Computed values

crystal; space group; system; theory; remark; result; measured
Ag1 Li1 Nd2 Sb4; P-4m2; -; DFT-PBE; -; largest spin moment on one atom 3.008 μB; -
Ge1 S3 Sn4 Te2; Cm; uniaxially strained by +4.5% along [010]; DFT (LDA); -; theoretical band gap 0.00 eV; -
Au2 Se2 Te1; -; 2D sheet; CHGNet 0.3.0 (machine-learned potential); without LO-TO splitting; highest zone-center phonon frequency 151 cm⁻¹; -
cubic perovskite BaTiO3; -; -; DFT-PBE; -; formation energy -3.08 eV per atom; BaTiO3 (tetragonal, P4mm): formation enthalpy -3.402 eV/atom
Co1 Ge4 Ni2 Ru1; Pm; -; MACE-MPA-0 (machine-learned potential); -; formation energy -0.27 eV per atom; -
La1 O6 Sc2 Y1; Cm; +1% equibiaxial strain in (001); DFT (LDA); -; mean electron effective mass 1.39 electron masses; -
HfPtS2Se2; -; sheet; HSE03; -; electron affinity 4.82 eV; -
anatase TiO2; I41/amd; +4.5% shear strain between [110] and [001]; DFT-PBEsol; -; "mean distance to the nearest neighbour 1.927 Å; shortest distance from O to its first shell of neighbours 1.927 Å; longest distance from O to its first shell of neighbours 1.985 Å"; -
InNaO; P4/mmm; -; DFT (LDA); -; volume 15.7 Å³ per atom; -
Hf1 N4 Ti2 Zr1; Cm; uniaxially strained by +3% along [010]; DFT-PBEsol; -; "density of states within about 0.2 eV of the Fermi level 0.406 states/eV per atom; energy relative to the unstrained cell 11.42 meV/atom; uniaxial stress, positive in tension 11.60 GPa"; -
TeSe2; P43212; -; DFT-PBE; -; "density 4.848 g/cm³; mean distance to the nearest neighbour 2.623 Å; lattice constant a 6.526 Å; lattice constant c 9.187 Å; mean distance from the Se site to its first shell of neighbours 2.623 Å"; -
Bi1 Br1 Zn2; R3m; -; DFT (LDA); -; lowest optical phonon at the zone centre (negative if imaginary) 22.94 cm⁻¹; -
Ge1 S1 Se1 Sn1; P2_1/m; -; HSE06@PBE; -; theoretical band gap 1.04 eV; -
O6 Pb2 Sn1 Ti1; I4/m; -; r2SCAN+rVV10; doubtful; hole mass (harmonic mean over directions) 0.938 m_e; -
Co3 Ni2 Si10; C2/m; -; DFT-PBE; doubtful: it includes the strain energy of another functional's geometry; formation energy -0.45 eV per atom; -
cubic K2SnCl6; Fm-3m; -; DFT (LDA); -; mean electron effective mass 0.33 electron masses; -
ZrTiSnSe6; -; sheet; DFT-r2SCAN; -; ionization potential 6.02 eV; -
Ge1 Hf3 O8; P-43m; -1% equibiaxial strain in (111); HSE06@PBE; -; theoretical band gap 6.25 eV; -
beta-MnO2; P42/mnm; -; PW91; -; net magnetic moment 0.00 μB per atom; -
S2 Se2 Ti1 Zr1; -; 2D sheet, uniaxial Δa/a0 = +2%, with a the shortest lattice vector; DFT-PBE; -; "energy relative to the unstrained cell 2.693 meV/atom; uniaxial stress, positive in tension 1.219 N/m"; -
rock-salt AgCl; Fm-3m; -1.5% biaxial strain in the (110) plane; vdW-DF; -; volume 23.9 Å³ per atom; unstrained AgCl (Fm-3m): volume 21.33 Å³/atom (diffraction)
Si5C3Ge2; I-4m2; +1.5% biaxial strain in the (001) plane; DFT-r2SCAN; -; "lattice constant a 3.410 Å; lattice constant c 24.35 Å; density 3.772 g/cm³; mean distance to the nearest neighbour 2.043 Å; shortest distance from Ge to its first shell of neighbours 2.290 Å; longest distance from Ge to its first shell of neighbours 2.291 Å"; -
Bi1 Nb1 O6 Sn2; -; 2D sheet, isotropic in-plane strain of +3.2%; DFT-r2SCAN; -; ionization potential 5.75 eV; -
CuGaO2; P3m1; at 4 GPa; r2SCAN+D4; -; "mean Fermi velocity 1.472 10⁵ m/s; spin polarisation near the Fermi level -54.54 %; largest spin moment on one atom 0.149 μB"; -
InAlBN3; Cmcm; -; rev-vdW-DF2; -; theoretical band gap 1.20 eV; -
Ag3 Au5; I4/mmm; -; SevenNet-l3i5 (machine-learned potential); without LO-TO splitting; highest zone-center phonon frequency 146 cm⁻¹; -
α-MoSi2; I4/mmm; uniaxially strained by +2.4% along [001]; PET-MAD-S 1.6 (machine-learned potential); -; "energy relative to the unstrained cell 10.21 meV/atom; uniaxial stress, positive in tension 9.713 GPa"; -
Ti2CN; R-3m; +0.75% biaxial strain in the (0001) plane; GFN1-xTB (tight binding); -; "energy relative to the unstrained cell 1.691 meV/atom; mean in-plane stress, positive in tension 3.341 GPa"; -
Al2 N5 Sc2 Y1; R3m; R3m-ordered, unlike-pair fraction 30%; PET-OMAD-S (machine-learned potential); -; energy relative to the R3m order with 20% unlike pairs -4.094 meV/atom; -
Sc2InAlN4; Pmmm; +1.5% biaxial strain in the (001) plane, other dimensions held; DFT-PBE; -; mean electron effective mass 0.20 electron masses; -
O3 Pb1 Sr1; Pm-3m; using the SrTiO3 cell parameters; DFT-PBE; -; bulk modulus 325 GPa; -
Ga2 Lu1 O6 Sc1; P-3m1; -; MACE-MPA-0 (machine-learned potential); -; formation energy -2.89 eV per atom; -